| formula | space group | case | method | remark | formation energy [eV per atom] | experiment |
|---|---|---|---|---|---|---|
| ordered GaP0.5Sb0.5 | P3m1 | - | PBEsol | doubtful: it includes the strain energy of another functional's geometry | -0.2 | - |
| SrCaRu2O6 | Imm2 | - | PBEsol | - | -1.9 | - |
| IrCo2PdSi8 | P4/mmm | - | r²SCAN | doubtful: it includes the strain energy of another functional's geometry | -0.4 | - |
| Mn2OTe | R-3m | - | PBEsol | doubtful | -0.4 | - |
| Ga2NAs | R3m | - | PBEsol | - | -0.1 | - |
| Zr2MoRu3Si3 | Amm2 | - | PBE | doubtful: it includes the strain energy of another functional's geometry | -0.7 | - |
| InSb | P4/mmm | - | r2SCAN+rVV10 | - | 0.0 | InSb (F-43m): formation enthalpy -30.5 kJ/mol |
| CuCo2P2I2 | F-43m | - | MACE-MPA-0 (machine-learned potential) | - | 0.0 | - |
| W3MoSi8 | C2/m | - | PBEsol | - | -0.5 | - |
| Bi2IrCoO6 | P4mm | - | PBE | - | -0.8 | - |
| B2 NbRu | Pm-3m | - | SevenNet-0 (machine-learned potential) | - | -0.2 | - |
| NaBiS2 | I41/amd | - | PBE+D3(BJ) | - | -0.9 | - |
| GeScSbSe4 | I-4m2 | - | SevenNet-0 (machine-learned potential) | - | -0.7 | - |
| GaAlP2 | Pmn21 | - | LDA | - | -0.5 | - |
| Hf3Ge2 | P6_3/mmc | - | PBE | - | -0.1 | - |
| TaNbVN3 | P-6m2 | 0% unlike-species pairs, P-6m2 ordering | revPBE | doubtful: it includes the strain energy of another functional's geometry | -1.2 | - |
| L12 PdCu3 | - | initially P4/mmm, polymorph 2 | PBE | - | -0.1 | - |
| NbZrC2 | P4/nmm | - | SevenNet-l3i5 (machine-learned potential) | - | -0.7 | - |
| HfZrW2O8 | C222 | - | SCAN | doubtful: it includes the strain energy of another functional's geometry | -2.7 | - |
| rhombohedral GeSe | R3m | - | rev-vdW-DF2 | - | -0.3 | GeSe (Pnma): formation enthalpy -50.3 kJ/mol (298.15 K, fluorine combustion calorimetry) |
| AuSbTe2 | P3m1 | - | MS2 | doubtful: it includes the strain energy of another functional's geometry | 0.2 | - |
| Dy3Mn7BC | P6_3/mmc | - | PBE | - | -0.1 | - |
| BaSrSnTiO6 | Pmmm | - | MACE-MPA-0 (machine-learned potential) | - | -2.8 | - |
| Bi2P2Se3 | R-3m | - | RPBE | - | 0.2 | - |
| BaNiGe | Pnma | - | PBE | - | -0.5 | - |
| Ga4GeS8 | C2/m | - | PBE+D3(BJ) | - | -0.6 | - |
| HfW3C2 | P6_3/mmc | - | BLYP | doubtful: it includes the strain energy of another functional's geometry | 0.1 | - |
| ScInO3 | R3c | - | MACE-MPA-0 (machine-learned potential) | - | -2.7 | - |
| ordered In0.5Ga0.25Al0.25P | Pmm2 | - | MACE-MPA-0 (machine-learned potential) | - | -0.4 | - |
| Au2Ag3In5Sn2 | Cm | - | PBEsol | - | 0.0 | - |
| ordered MgS0.875Se0.125 | P3m1 | - | SevenNet-l3i5 (machine-learned potential) | - | -1.4 | - |
| CdCo2O4 | Pmmn | - | PBE | - | -1.0 | - |